CuHgSCl (Pbam): calculated and measured properties

Volume: calculated: r²SCAN+rVV10 21.92 Å³/atom | expt.: 22.36 Å³/atom (diffraction); 22.36 Å³/atom (diffraction)